| Crystal | Symmetry | System | Method | Remark | Result | observed |
|---|---|---|---|---|---|---|
| MnCs2Te2 | Ibam | - | r2SCAN+rVV10 | - | site magnetic moment (max.) 4.33 μ_B; saturation magnetic polarisation Js 0.00 T; energy advantage of parallel spin alignment over the best alternative arrangement -95 meV per magnetic atom | - |
| BaTi2PdAs4 | Cmcm | - | r2SCAN | - | ΔEf -0.93 eV per atom | - |
| Al3SrB | P4mm | - | r2SCAN | - | crystal density 3.05 g/cm^3; E_compound − E_competing phases 23 meV/atom; E_coh per atom 4.06 eV per atom; DOS at the Fermi level 0.22 per eV per atom | - |
| NbFe3O6 | Cc | - | r2SCAN | - | shear elastic modulus 60 GPa; Young's modulus (Y) 158 GPa | - |
| Bi3AgRhTiCa | P2_1/m | - | r2SCAN | the magnetic order is undecided | site magnetic moment (max.) 0.78 μ_B; saturation magnetic polarisation Js 0.03 T; absolute DOS spin polarization at EF 17 %; energy advantage of parallel spin alignment over the best alternative arrangement -1 meV per magnetic atom | - |
| Rh6SbTe15 | R3 | - | r2SCAN | - | negative of the reaction energy (−ΔEr) with solid S 0.24 eV per S atom; first-step mass gain due to S uptake 1.6 % | - |
| ScSbN | C2/m | without spin polarization | r2SCAN+rVV10 | - | crystal density 5.45 g/cm^3; E_coh per atom 5.19 eV per atom; DOS at the Fermi level 0.198 per eV per atom | - |
| MgFeGa | Pbcm | - | r2SCAN | - | ΔEf -0.13 eV per atom | - |
| NiSr3Si5 | P-62m | - | r2SCAN | - | total magnetic moment per atom 0.00 μB/atom | - |
| Mn3Te4 | C2/m | - | r2SCAN | - | incompressibility 46 GPa | - |
| NaK6CsGe6Si2 | Pa-3 | - | r2SCAN | - | ΔEf -0.27 eV per atom | - |
| LiV2O4 | Imma | - | r2SCAN+U | - | total magnetic moment per atom 0.43 μB/atom | - |
| Zn2FeScO5 | P63/mmc | (10-12) surface | r2SCAN+U | - | γ_surf 1.44 J m-2 | - |
| CuHgO2 | Imma | - | r2SCAN+rVV10 | - | volume per atom 14.2 Å³/atom | - |
| Na3BO3 | P6_3/m | - | r2SCAN | - | ΔEf -2.11 eV per atom | - |
| AgSbTe3 | C2/m | - | r2SCAN+rVV10 | - | volume per atom 28.8 Å³/atom | - |
| GaAu2Si2 | P6_3/mmc | - | r2SCAN | - | ΔEf 0.06 eV per atom | - |
| Ga4O3 | P2_1/c | - | r2SCAN+rVV10 | - | total magnetic moment per atom 0.00 μB/atom | - |
| RhGa2CuS5 | P1 | - | r2SCAN+rVV10 | - | volume per atom 18.9 Å³/atom | - |
| NiHfTe4 | P-3m1 | - | r2SCAN+rVV10 | - | ΔEf -0.60 eV per atom | - |
| ZrAu2OSe4 | P1 | - | r2SCAN+rVV10 | - | volume per atom 23.0 Å³/atom | - |
| GaIr3Mn4 | Pmmm | - | r2SCAN | - | incompressibility 177 GPa | - |
| BiTeS2 | R3m | no spin | r2SCAN+rVV10 | - | volume per atom 27.2 Å³/atom | - |
| CaY2Fe3C6 | Amm2 | - | r2SCAN | - | site magnetic moment (max.) 1.75 μ_B; saturation magnetic polarisation Js 0.00 T; absolute DOS spin polarization at EF 0.00 %; energy advantage of parallel spin alignment over the best alternative arrangement -6.5 meV per magnetic atom | - |
| CrSi2O5 | C2/m | - | r2SCAN+U | - | incompressibility 79 GPa | - |
| Sc2MgS4 | Cmcm | - | r2SCAN | - | ΔEf -1.98 eV per atom | - |
| Ti9Rh7Bi8 | F-43m | - | r2SCAN+rVV10 | - | crystal density 9.59 g/cm^3; E_coh per atom 4.87 eV per atom | - |
| CuSrO2 | Cmcm | - | HSE06 | - | calculated Eg^dir 3.49 eV | optical gap 1.42 eV (roughly, for light polarised along the Cu–O chains, at 300 K, by optical absorption and photoreflectance, on a single crystal) |
| Fe4MoTa | F-43m | - | r2SCAN | - | crystal density 10.47 g/cm^3; E_compound − E_competing phases 77 meV/atom; E_coh per atom 5.37 eV per atom; DOS at the Fermi level 0.55 per eV per atom | - |
| Sn2SiTe6 | P-1 | - | r2SCAN+rVV10 | - | crystal density 5.94 g/cm^3; E_compound − E_competing phases 24 meV/atom; E_coh per atom 3.12 eV per atom; DOS at the Fermi level 0.34 per eV per atom | - |
| WCu6O6F6 | R-3 | - | r2SCAN | - | total magnetic moment per atom 0.00 μB/atom | - |
| Ta2Hf2MgC2 | P-3m1 | - | r2SCAN | - | calculated band gap 0.00 eV | - |